crystal  symmetry  method  result  experimental value
silver cobalt bromide (AgCoBr$_{3}$)  R3c  r²SCAN+U+rVV10  volume 24.0 Å³/atom  -
Cs$_{8}$Co$_{2}$S$_{5}$Br$_{3}$  Cm  r²SCAN+rVV10  volume 37.2 Å³/atom  -
rubidium scandium molybdenum sulfide (Rb$_{5}$Sc$_{3}$Mo$_{2}$S$_{10}$)  C2/m  DFT (r2SCAN)  calculated least direct gap 1.18 eV  -
CaIrIn$_{2}$ intermetallic  Cmcm  DFT (r2SCAN)  density 8.57 g/cm³; cohesive energy 4.06 eV/atom; states at Fermi level 0.486 per eV per atom  -
cesium potassium vanadium fluoride (Cs$_{2}$KVF$_{6}$)  Fm$\bar{3}$m  DFT (r2SCAN)  volume 18.5 Å³/atom  volume 18.51 Å³/atom (diffraction)
LaCuO3  R-3c  DFT (r2SCAN)  largest atomic moment 0.71 μB; magnetisation 0.00 T; lead of parallel spins over the best other order -90 meV per magnetic atom  -
Rb2HfS3  C2/m  DFT (r2SCAN)  volume 27.3 Å³/atom  -
HfNi$_{2}$Al$_{5}$ intermetallic  I4/mmm  DFT (r2SCAN)  bulk modulus 135 GPa  -